Task: estimate the BLYP result for Au4In3Sb [Pmm2, no. 25].
Answer: mean atomic volume 25.0 Å3/atom

Q: What does HISS give for the (110) surface plane of Rh5CuAl4 [P4/mmm, no. 123] (4.2 Å thick)?
A: The workfunction is 4.80 eV.

Task: estimate the GGA-PBEsol result for a (010) film of Au4CuGa (about 11 Å thick ({001} on the underlying tetragonal axes), with Ag for the outermost Au).
Answer: average nearest-neighbor distance 2.669 Å, distance between the outermost atomic planes 8.793 Å and substituent–host NN distance in the slab 2.668 Å

Q: What does HSEsol give for the (010) surface of monoclinic wolframite-type CuWO4 [P2/c] (16.6 Å film) (remark: not the ground state)?
A: The theoretical energy band gap is 2.68 eV.
In the lab, bulk CuWO4 (triclinic, wolframite-related, P-1) shows a band gap of 2.3 eV (300 K, optical absorption).

Task: estimate the HISS result for the (100) surface plane of Mn2AlSi [I4/mmm, no. 139] (5.6 Å thick).
Answer: theoretical energy band gap 0.00 eV

Task: estimate the DFT-LDA result for Be2Zn2Te3S [Cm] (remark: doubtful: it includes the strain energy of another functional's geometry).
Answer: ΔE_f -0.44 eV/atom

Task: estimate the HSE06 hybrid DFT result for the (101) surface plane of Ti2VGe2 [P4/mbm, no. 127] (9.3 Å thick).
Answer: theoretical energy band gap 0.00 eV

Q: What does GGA-PBEsol give for TaNiGa [P-62m, no. 189]?
A: The ΔE_f is -0.37 eV/atom.